Calculated properties

## wurtzite CdSe (#186), -1.2% isotropic strain within the (0001) plane
HSE06 hybrid DFT results
calculated lowest direct band-gap energy E_dir: 1.157 eV
observed: unstrained CdSe (P63mc): band gap = 1.7 eV (bulk)

## stannite Cu2CdSnSe4, +1% axial strain in the [110] direction
HSE06 hybrid DFT results
calculated lowest direct band-gap energy E_dir: 0.598 eV
observed: unstrained Cu2CdSnSe4 (I-42m): band gap = 0.96 eV

## Sc5GaN6 (#12)
r2SCAN meta-GGA results
calculated lowest direct band-gap energy E_dir: 1.540 eV

## K2SrCdSb2 (Pmc21)
HSE06+D3(BJ) results
calculated lowest direct band-gap energy E_dir: 0.992 eV